Calculated properties

r2SCAN predicts that Y2PdSn6 (Cmmm, #65) has a volume of 25 Å³ per atom.
r2SCAN gives Pd8Si2Se (C2/m, #12) a volume of 15 Å³ per atom.
Experiment gives Cs2CdI4 (P21/m) a volume of 48.51 Å³/atom (diffraction). r2SCAN+rVV10 predicts that beta-Cs2CdI4 has a volume of 48 Å³ per atom.
r2SCAN predicts that Ti4AlC2Bi (P-6m2) has a volume of 15 Å³ per atom.
r2SCAN+rVV10 predicts that RbBaSbSe4 (P21/m) has a volume of 35 Å³ per atom.
r2SCAN predicts that Sr2Ca3Ga5Si5 (P-6m2, #187) has a volume of 22 Å³ per atom.
r2SCAN gives Pd6Cu5Bi (Cmmm, #65) a volume of 14 Å³ per atom.
r2SCAN+rVV10 predicts that Tl2SnGeI6 (P4mm, #99) has a volume of 44 Å³ per atom.
r2SCAN predicts that Y3Ni7Si4 (C2/m, #12) has a volume of 15 Å³ per atom.
r2SCAN gives Cr2Mn2Fe2GeSi (P-4m2, #115) a volume of 13 Å³ per atom.
r2SCAN predicts that Li3Mg3In2 (R3m, #160) has a volume of 20 Å³ per atom.
r2SCAN predicts that Ca2Pt4Ga3Sn (P-4m2, #115) has a volume of 19 Å³ per atom.